B2 CuPd, +2% uniaxial strain along [110], other dimensions held by DFT (PBEsol) -> resistivity at 300 K 4.8 μΩ cm [experimental value: unstrained CuPd (Pm-3m): resistivity 5.48 μΩ cm (polycrystal, 295 K, resistometry)]
TaGa3 [I4/mmm] by DFT (PBEsol) -> resistivity at 300 K 27.6 μΩ cm
tetragonal AlRu₂Ta₃ [P4/mmm, #123] by DFT (PBEsol) -> resistivity at 300 K 46.8 μΩ cm
hcp Sr [P63/mmc] by r2SCAN meta-GGA -> resistivity at 300 K 11.9 μΩ cm [experimental value: Sr (fcc, Fm-3m): resistivity 13.5 μΩ cm (300 K)]
hcp silver, at 4.5 GPa by DFT (PBEsol) -> resistivity at 300 K 1.8 μΩ cm [experimental value: Ag (cubic, Fm-3m) at ambient pressure: resistivity 1.59 μΩ cm (293 K)]
fluorite-type lanthanum dihydride, -1.5% biaxial strain in the (001) plane by r2SCAN meta-GGA -> resistivity at 300 K 21.0 μΩ cm [experimental value: unstrained LaH2 (Fm-3m): resistivity 30 μΩ cm (295 K)]
blue gold (AuIn₂), at 2 GPa by r2SCAN meta-GGA -> resistivity at 300 K 6.9 μΩ cm [experimental value: AuIn2 (Fm-3m) at ambient pressure: resistivity 8 μΩ cm (295 K, quoted from Jan et al.)]
TiTaAl2 [I4/mmm] by DFT (PBEsol) -> resistivity at 300 K 18.8 μΩ cm
tetragonal zirconium dihydride by DFT (PBEsol) -> resistivity at 300 K 12.8 μΩ cm
fluorite-type lutetium dihydride [Fm3̄m, #225] by r2SCAN meta-GGA -> resistivity at 300 K 14.0 μΩ cm [experimental value: resistivity 9.3 μΩ cm (cubic fluorite, 295 K, four-probe resistivity)]
tetragonal GeSi₃VW [P4mm, #99] by DFT (PBEsol) -> resistivity at 300 K 18.2 μΩ cm
NiAs-type nickel(II) telluride [P6₃/mmc, #194] by r2SCAN meta-GGA -> resistivity at 300 K 19.4 μΩ cm
Pd [Fm-3m], +2.25% shear strain between [110] and [001] by r2SCAN meta-GGA -> resistivity at 300 K 9.6 μΩ cm [experimental value: unstrained Pd (Fm-3m): resistivity 10.5 μΩ cm (electrical conductivity)]
cubic In₃La [Pm3̄m, #221] by r2SCAN meta-GGA -> resistivity at 300 K 17.6 μΩ cm [experimental value: resistivity 15.7 μΩ cm (AuCu3 type, single crystal, 300 K, four-probe dc)]
L10 AgPd by DFT (PBEsol) -> resistivity at 300 K 2.1 μΩ cm
trigonal Ga₃Ni₂ [P3̄m1, #164] by DFT (PBEsol) -> resistivity at 300 K 7.1 μΩ cm
B2 RuAl [Pm-3m] by DFT (PBEsol) -> resistivity at 300 K 6.7 μΩ cm [experimental value: resistivity 14.3 μΩ cm (polycrystal, 300 K, van der Pauw)]
trigonal C₃NbTa₂ [P3̄m1, #164], on the lattice of HfTa2C3 by DFT (PBEsol) -> resistivity at 300 K 21.4 μΩ cm
trigonal AgAlTi₂ [P3m1, #156] by DFT (PBEsol) -> resistivity at 300 K 84.5 μΩ cm
nickeline (nickel arsenide), +2% biaxial strain in the (0001) plane by DFT (PBEsol) -> resistivity at 300 K 18.5 μΩ cm [experimental value: unstrained NiAs (P63/mmc): resistivity 34 μΩ cm (powder, 300 K, four-lead)]
hexagonal C₂TaZr [P6̄m2, #187] by DFT (PBEsol) (remark: doubtful) -> resistivity at 300 K 38.9 μΩ cm
AlB2-type hafnium diboride [P6/mmm, #191], -2.4% uniaxial strain along [0001], other dimensions held by r2SCAN meta-GGA -> resistivity at 300 K 4.6 μΩ cm [experimental value: unstrained HfB2 (P6/mmm): resistivity 8.8 μΩ cm (293 K)]
orthorhombic SiTaZr [Ima2, #46] by DFT (PBEsol) -> resistivity at 300 K 26.4 μΩ cm
Pt2Si [I4/mmm] by DFT (PBEsol) (remark: doubtful: the differences between the cells may be largely numerical noise or rounding) -> resistivity at 300 K 4.2 μΩ cm [experimental value: Pt2Si (I4/mmm): resistivity 35.2 μΩ cm (film, 295 K, four-point probe)]
L12 LaPd3 [Pm-3m], -3.6% biaxial strain in the (001) plane, other dimensions held by DFT (PBEsol) -> resistivity at 300 K 5.8 μΩ cm
W5Mo3 [R32] by DFT (PBEsol) -> resistivity at 300 K 16.7 μΩ cm
AlB2-type niobium diboride [P6/mmm, #191], +1% uniaxial strain along [11-20] by DFT (PBEsol) -> resistivity at 300 K 8.6 μΩ cm [experimental value: unstrained NbB2 (P6/mmm): resistivity 12 μΩ cm (298 K, probably sintered sample)]
IrRhCu6 [P-6m2] by DFT (PBEsol) -> resistivity at 300 K 20.2 μΩ cm
face-centered cubic rhenium by DFT (PBEsol) -> resistivity at 300 K 10.8 μΩ cm [experimental value: Re (P63/mmc): resistivity 19.3 μΩ cm (293 K, handbook value)]
α-nickel(II) sulfide [P6₃/mmc, #194] by r2SCAN meta-GGA -> resistivity at 300 K 42.2 μΩ cm
WHfC2 [P-6m2] by DFT (PBEsol) -> resistivity at 300 K 58.5 μΩ cm
fluorite-type cobalt disilicide [Fm3̄m, #225] by DFT (PBEsol) -> resistivity at 300 K 9.1 μΩ cm [experimental value: resistivity 15 μΩ cm (single crystal, 298 K, high residual resistivity from defects)]